First-principles data

As measured, RbSb (P212121) has a formation enthalpy of -100 kJ/mol (298.15 K, National Bureau of Standards selected value). At the GGA-PBEsol level, RbSb (P21/c) shows a formation energy of -0.42 eV/atom.

According to GGA-PBEsol, C₂CuN₃ (Cmcm, no. 63) (remark: doubtful: it includes the strain energy of another functional's geometry) has a formation energy of 0.41 eV/atom.

According to DFT-LDA, Ti3Nb2Al2 (R-3m) (remark: doubtful: it includes the strain energy of another functional's geometry) has a formation energy of -0.21 eV/atom.

At the r²SCAN level, Mo₃Nb₄W₂ (P3̄m1, no. 164) shows a formation energy of -0.09 eV/atom.

At the SOGGA level, CrMnFeNi5 (Immm) (remark: doubtful) shows a formation energy of -0.04 eV/atom.

According to DFT-LDA, CIn₅P₄ (I4/m, no. 87) (remark: doubtful: it includes the strain energy of another functional's geometry) has a formation energy of 0.31 eV/atom.

According to GGA-PBEsol, Bi₂Mg₄N (I4/mmm, no. 139) has a formation energy of -0.45 eV/atom.

At the MACE-MPA-0 (machine-learned potential) level, FeCo2Ni4 (R3m) shows a formation energy of 0.01 eV/atom.

At the MACE-MPA-0 (machine-learned potential) level, Al₃Ca₃Ge₂Zn (P6̄2m, no. 189) shows a formation energy of -0.45 eV/atom.

At the HSE level, As₃Ca₃Mg₆P₂Sb (P31m, no. 157) shows a formation energy of -1.03 eV/atom.

At the GGA-PBEsol level, Fe₃Ni₄Pt₄ (Immm, no. 71) shows a formation energy of -0.14 eV/atom.

According to r²SCAN, Al₄CoMn₈Ni₃ (P4̄3m, no. 215) (remark: doubtful: it includes the strain energy of another functional's geometry) has a formation energy of -0.12 eV/atom.